Simulation summary

Q: What does HSE06+D3 give for cristobalite-like GeSe2 in I-42d, No. 122?
A: The theoretical minimum direct band gap is 2.69 eV, the D_calc is 5.00 g/cm³ and the decomposition energy (negative if stable) is -36 meV/atom.
When GeSe2 (P21/c) is measured, the band gap is 2.5 eV (crystalline). When GeSe2 (amorphous) is measured, the density is 4.22 g/cm³.

Task: estimate the r2SCAN result for the (010) surface of ScTe5 in Cmcm.
Answer: workfunction 5.27 eV

Task: estimate the r2SCAN, without spin-orbit coupling, at 300 K result for CoAsS in P213.
Answer: m*_DOS,e 7.00 m0 and hole density-of-states effective mass 2.92 m0

Q: What does r2SCAN+rVV10 give for SiTe in R-3m, No. 166 (temperature: 300) (remark: without scattering by electrons; metallic, and in good metals electrons carry most of the heat; the lattice part leaves out scattering by electrons, so may be too high)?
A: The lattice thermal conductivity along the most conductive direction at room temperature (dispersion-corrected r2SCAN) is 5.6 W/(m·K), the isotopically pure average lattice thermal conductivity at room temperature (r2SCAN, BTE) is 4.08 W/(m·K), the lattice thermal conductivity κ_a at room temperature from r2SCAN BTE calculations is 5.55 W/(m·K), the κ_lat,b (300 K, BTE, r2SCAN) is 5.55 W/(m·K) and the κ_L along c at room temperature (r2SCAN-BTE) is 1.05 W/(m·K).

Q: What does HSE06 give for Cd2SiO4 in Imma?
A: The theoretical band gap is 2.81 eV.

Task: estimate the r2SCAN's bands fitted to HSE06's (with spin-orbit coupling) result for CuZn2GaTe4 in I-42m, No. 121.
Answer: input bandgap (HSE06+SOC) 1.64 eV

Q: What does r2SCAN give for Ho3ScO6 in R-3, No. 148 (remark: 4f levels left out)?
A: The theoretical minimum direct band gap is 5.07 eV.

Q: What does r2SCANh, of the electrons alone, at long wavelengths give for NaTlS2 in Pna21, No. 33?
A: The refractive index anisotropy (Δn) is 0.075 and the index of refraction (n) is 2.200.

Q: What does r2SCAN give for RbBa2Bi2O7 in I4/mmm, No. 139?
A: The formation energy is -1.88 eV per atom.

Q: What does AMSET without the carriers' screening of phonons (r2SCAN's bands fitted to HSE06's, with spin-orbit coupling) give for SnGeO4 in Cmmm, No. 65?
A: The electron mobility at 900 K (AMSET) is 26 cm2/V·s, the AMSET power factor at 900 K and optimal electron doping is 2.7 μW/(cm K²), the n-type Seebeck coefficient S (10¹⁹ cm⁻³, 900 K, AMSET) is -238 μV/K, the zT_max (n-type, 900 K, assumed κ_lat) is 0.20, the AMSET electron mobility along the second-best axis at 900 K is 25 cm2/V·s and the polar optical phonon scattering rate of electrons in the pure crystal at 900 K is 260.6 per ps.

Task: estimate the r2SCAN result for the (11-1) surface of LiTa3O8 in C2/c.
Answer: surface energy 1.18 J/m2

Q: What does r2SCAN give for Li2CaSiO4 in I-42m, No. 121?
A: The D_calc is 2.96 g/cm³, the decomposition energy (negative if stable) is -18 meV/atom and the cohesive energy of the solid is 5.55 eV per atom.

Task: estimate the HSE06 result for Zn4TeSe3 in R3m.
Answer: theoretical minimum direct band gap 1.42 eV, theoretical band gap with SOC 1.12 eV, D_calc 5.29 g/cm³ and decomposition energy (negative if stable) 22 meV/atom

Task: estimate the r2SCAN result for LiBeAs in P4/nmm, No. 129.
Answer: atomic volume 14.5 Å³/atom
Measurements on it find a volume of 14.57 Å³/atom (diffraction).

Task: estimate the phonons at Γ and the response to a field (r2SCAN+rVV10) result for MgCdSn2P4 in I-4, No. 82.
Answer: relative permittivity ε_r (static, AMSET input) 11.7 and effective polar phonon energy 40 meV

Q: What does HSE06, on the structure from r2SCAN+U, of the electrons alone, at long wavelengths give for NaV2O4 in C2/c, No. 15?
A: The refractive index anisotropy (Δn) is 2.299 and the index of refraction (n) is 3.168.

Q: What does r2SCAN give for TiNiSi-type MnCoGe?
A: The D_calc is 7.96 g/cm³, the decomposition energy (negative if stable) is 21 meV/atom, the cohesive energy of the solid is 4.17 eV per atom and the electronic DOS g(E_F) is 0.16 per eV per atom.

Task: estimate the r2SCAN result for antiperovskite La3InO in Pm-3m, No. 221 (spin-orbit: if heavy).
Answer: ρ_ph(300 K) along the best-conducting direction (r2SCAN, SOC-corrected where applicable) 26.64 uOhm cm, maximum-to-minimum directional resistivity ratio from r2SCAN with any spin-orbit coupling correction 1.00, r2SCAN Ziman electron-phonon resistivity at 77 K, SOC-corrected where applicable 4.82 uOhm cm, phonon-limited temperature coefficient of resistivity α (300 K) 0.359 % per K, r2SCAN Drude scattering time τ of electrons at room temperature, including any SOC correction 13.0 fs and unscreened free-carrier plasma energy (r2SCAN meta-GGA, any SOC correction included) 3.75 eV

Q: What does HSE06 give for Cu2MgIn2S5 in C2221?
A: The theoretical band gap is 1.57 eV.

Q: What does r2SCAN+rVV10 give for La3AlTe6 in Cmc21, No. 36?
A: The bulk modulus B is 40 GPa.

Q: What does r2SCAN+U with the gap of HSE06, with independent particles give for Fe15O16 in P1, No. 1?
A: The imaginary refractive index k of the film at 248 nm is 0.68 and the refractive index n of the film at 248 nm is 2.51.

Task: estimate the r2SCAN result for the (111) surface of Mn3Co20B6 in Fm-3m.
Answer: surface energy 2.37 J/m2

Q: What does r2SCAN give for Y5Sn3 in P63/mcm, No. 193?
A: The bulk modulus B is 66 GPa.

Q: What does Boltzmann equation in r2SCAN, with Ge's mass set to 160 give for monoclinic Cu2GeS3 in Cc (temperature: 300, mass of: Ge, mass: 160.0)?
A: The relative weight of four-phonon processes in the scattering of heat-conducting phonons at room temperature after changing the mass of one atomic species (r2SCAN Boltzmann transport) is 15.0 %, the Λ_50 at room temperature (phonon BTE, r2SCAN, mass of one element changed) is 156.8 nm, the r2SCAN phonon thermal conductivity in the a direction at room temperature from Boltzmann transport theory with one element's mass artificially altered is 7.73 W/(m·K), the b-axis lattice thermal conductivity at room temperature (BTE, r2SCAN) with the atomic mass of one element changed is 7.17 W/(m·K) and the lattice thermal conductivity along the c axis at room temperature (BTE, r2SCAN, one element's mass modified) is 7.40 W/(m·K).